DFT results

Task: estimate the PET-OMat-S (machine-learned potential) result for GeSi7 (space group No. 215) (-0.75% biaxial strain in the (001) plane).
Answer: energy relative to the unstrained cell 1.115 meV/atom and mean in-plane stress, positive in tension -1.179 GPa

Task: estimate the GGA-PBE result for rock salt SnAs (space group No. 225).
Answer: lattice constant a 5.804 Å, density 6.578 g/cm³ and mean distance to the nearest neighbour 2.902 Å
In the lab, it shows a = 5.722 Å (powder XRD).

Q: What does r²SCAN give for an isolated sheet of HfSeTe?
A: The lattice constant a is 3.885 Å, the mean distance to the nearest neighbour is 2.743 Å and the height between the outermost atoms is 3.269 Å.

Q: What does CHGNet 0.3.0 (machine-learned potential) give for SrBaHf2O6 (space group P4/mmm) (+1.6% biaxial strain in the (110) plane)?
A: The volume is 15 Å³/atom.

Q: What does SevenNet-l3i5 (machine-learned potential) give for an isolated sheet of Zr3Cl4F2 (-1.5% uniaxial strain in its plane, at right angles to a shortest lattice vector)?
A: The energy relative to the unstrained cell is 1.381 meV/atom and the uniaxial stress, positive in tension is -0.974 N/m.

Q: What does GGA-PBE give for AsSbSeTe2 (space group No. 44) (remark: doubtful: it includes the strain energy of another functional's geometry)?
A: The energy of formation is 0.1 eV/atom.

Q: What does GGA-PBE give for Cd4HgS5 (space group No. 119) (+4.5% shear strain between [100] and [001])?
A: The computed band gap is 0.6 eV.

Task: estimate the GGA-PBE result for Te2PbO6 (space group P21/c) (remark: doubtful: it includes the strain energy of another functional's geometry).
Answer: energy of formation -0.9 eV/atom

Q: What does PET-OMat-S (machine-learned potential) give for Ru2Pd3Si10 (space group No. 139) (remark: without LO-TO splitting)?
A: The top optical phonon is 327 cm-1.

Task: estimate the GGA-PBE result for an isolated sheet of BiInSe3 (-1.6% biaxial strain in its plane).
Answer: lowest optical phonon at the zone centre (negative if imaginary) 27.75 cm⁻¹

Task: estimate the GFN1-xTB (tight binding) result for InGa2P3 (space group No. 156) (-3.6% biaxial strain in the (11-20) plane).
Answer: lowest optical phonon at the zone centre (negative if imaginary) 43.78 cm⁻¹

Task: estimate the GFN1-xTB (tight binding) result for GeSi4C5 (space group I-4) (remark: doubtful).
Answer: mean electron mass 0.41 m_e

Q: What does LDA give for AgAu2 (space group Immm) (-4.5% biaxial strain in the (001) plane) (remark: doubtful)?
A: The mean Fermi velocity is 12.16 10⁵ m/s.

Q: What does rev-vdW-DF2 give for CrAlO2Cl2 (space group No. 25) (+3% uniaxial strain along [010], other dimensions held)?
A: The net moment is 0.5 μB/atom.

Task: estimate the r²SCAN result for rutile HfO2.
Answer: computed band gap 4.5 eV
Experimentally, HfO2 (phase not stated) has a band gap of 5.9 eV.

Task: estimate the MACE-MPA-0 (machine-learned potential) result for FeIr6Co (space group No. 123) (remark: not the ground state).
Answer: shear modulus (Hill average) 193.7 GPa, Young's modulus (Hill average) 484.9 GPa, elastic constant C11 521.9 GPa, elastic constant C12 223.9 GPa, elastic constant C13 227.9 GPa and elastic constant C33 530.1 GPa

Task: estimate the r²SCAN result for Mg2GeSiO6 (space group No. 146).
Answer: lowest optical phonon at the zone centre (negative if imaginary) 248.6 cm⁻¹, mean electronic relative permittivity 3.197, long-wavelength refractive index (mean over directions) 1.788 and birefringence (extraordinary less ordinary index) -0.066

Task: estimate the LDA result for AlGaP2S8 (space group C2).
Answer: hole mass (harmonic mean over directions) 0.660 m_e

Task: estimate the GGA-PBE result for an isolated sheet of Bi2Se3.
Answer: mean distance to the nearest neighbour 2.924 Å, height between the outermost atoms 7.039 Å, lattice constant a 4.185 Å and mean distance from the Se site to its first shell of neighbours 2.993 Å

Q: What does LDA give for tetragonal ZrOS (space group P4/nmm) (-1.5% biaxial strain in the (001) plane)?
A: The hole mass (harmonic mean over directions) is 0.454 m_e, the energy relative to the unstrained cell is 7.115 meV/atom and the mean in-plane stress, positive in tension is -5.923 GPa.

Q: What does PBE+D3(BJ) give for B2NP (space group Cmm2)?
A: The volume is 13 Å³/atom.

Q: What does GGA-PBEsol give for Cu2InGaO4 (space group P-3m1) (+2.4% uniaxial strain along [1-100])?
A: The lowest optical phonon at the zone centre (negative if imaginary) is 41.39 cm⁻¹.

Task: estimate the GGA-PBEsol result for L12 PdAu3 (space group No. 221).
Answer: volume 16 Å³/atom

Q: What does GGA-PBEsol give for Ta3NbO10 (space group No. 6) (-2.4% biaxial strain in the (001) plane)?
A: The longest distance from O to its first shell of neighbours is 2.220 Å.